Simulation summary

formula & space group & functional & remark & calculated energy gap [eV] & lab value \\
\hline
monoclinic Sc3AuN & C2/c, No. 15 & DFT (r2SCAN) & - & 0.0 & - \\
rhombohedral Ra2YbMoO6 & R-3m, No. 166 & hybrid DFT (HSE06) & - & 0.4 & - \\
Hf3TaZn2 & P4/mmm & DFT (r2SCAN) & - & 0.0 & - \\
monoclinic NaPb2MoF8 & P2/m, No. 10 & hybrid DFT (HSE06) & - & 3.5 & - \\
Ag6TaNbS8 & P-4m2 & hybrid DFT (HSE06) & - & 2.6 & - \\
FeRhP6 & C2/m & DFT (r2SCAN) & - & 0.0 & - \\
TeSeO4 & Pmmn & hybrid DFT (HSE06) & - & 3.9 & - \\
NbV2O7 & Pa-3 & hybrid DFT (HSE06) & - & 0.2 & - \\
Cs2Cu2Si8O19 & P21/m & hybrid DFT (HSE06) & - & 4.7 & - \\
BiCrSe2 & P21/m & hybrid DFT (HSE06) & - & 0.0 & - \\
SrPt3Au9 & C2/m & DFT (r2SCAN) & - & 0.0 & - \\
monoclinic MnSbO2At & P2_1/m, No. 11 & hybrid DFT (HSE06) & - & 2.1 & - \\
YZn4Ga2 & Cmmm & DFT (r2SCAN) & - & 0.0 & - \\
hexagonal Al5C3N & P6_3/mmc, No. 194 & hybrid DFT (HSE06) & - & 2.3 & Al5C3N (alloy, P63/mmc): band gap 2.2 eV \\
C10H8N2O4Zn & P-1 & hybrid DFT (HSE06) & - & 3.9 & - \\
monoclinic C4H8N10O6 & P2_1/c, No. 14 & r2SCAN+rVV10 & - & 3.3 & - \\
Ba2Zn3InGa4 & P-4m2 & DFT (r2SCAN) & - & 0.0 & - \\
monoclinic Cs2NiPd3F12 & C2/m, No. 12 & hybrid DFT (HSE06) & - & 2.4 & - \\
trigonal PbTmInCl6 & P-31c, No. 163 & r2SCAN+rVV10 & 4f levels left out & 3.7 & - \\
ZrTi4N & C2/c & DFT (r2SCAN) & - & 0.0 & - \\
K2BaHgSb2 & Pmc21 & r2SCAN+rVV10 & - & 0.1 & - \\
cubic double perovskite Sr2AlSbO6 & - & hybrid DFT (HSE06) & - & 4.1 & - \\
triclinic C8H9N5O2S & P-1, No. 2 & hybrid DFT (HSE06) & - & 4.7 & - \\
monoclinic KMnPaSe4 & P2_1/m, No. 11 & r2SCAN+rVV10 & - & 0.6 & - \\